Simulation summary

boron monoarsenide, atomically thin sheet by PBEsol -> ionization potential (IP) 4.97 eV
monoclinic ordered Ba0.5Ca0.5Sb2 (No. 6), -0.8% biaxial strain in the (001) plane by PET-OMat-S (machine-learned potential) -> mean atomic volume 32.7 Å³/atom
orthorhombic C3 Nb2 Ta1 (No. 71), +2% biaxial strain in the (001) plane by LDA (remark: without LO-TO splitting) -> maximum zone-center phonon frequency (no LO-TO splitting) 648 cm⁻¹
CuPt-ordered GaP0.5As0.5, +0.5% uniaxial strain along [11-20] by MACE-MPA-0+D3(BJ) (machine-learned potential) -> strain energy per atom 0.181 meV atom⁻¹, σ_uniaxial (tensile > 0) 0.536 GPa
In2AlSb3 (P3m1) by r2SCAN -> calculated smallest direct gap 0.552 eV
rhombohedral ordered Sn0.1Si0.9 (No. 160) by PBE -> enthalpy of formation 0.07 eV per atom
cubic gallium mononitride by AM05 -> mean atomic volume 11.5 Å³/atom [experiment: GaN (P63mc): volume = 11.52 Å³/atom (diffraction)]
orthorhombic C4 Cr1 Mo1 W2 (No. 25) by MACE-MPA-0 (machine-learned potential) (remark: without LO-TO splitting) -> maximum zone-center phonon frequency (no LO-TO splitting) 638 cm⁻¹
cubic In1 Li2 Pd1 (No. 216) by optB88-vdW -> mean atomic volume 16.3 Å³/atom
trigonal ordered Mg0.5Zn0.5Se (No. 156), +2.25% uniaxial strain along [0001] by PBE -> mean atomic volume 25.4 Å³/atom
rhombohedral Sb1 Sn1 Sr1 (No. 146) by PBE+SOC -> DOS within ~0.4 eV of EF 0.413 states/eV per atom
orthorhombic Mo1 S8 V1 W2 (No. 25), +2% uniaxial strain along [001], other dimensions held by PBE+D3(BJ) -> nearest-neighbor distance averaged over all atoms 2.383 angstrom, minimum first-shell distance around Mo 2.392 angstrom, longest Mo bond length in the first coordination shell 2.401 angstrom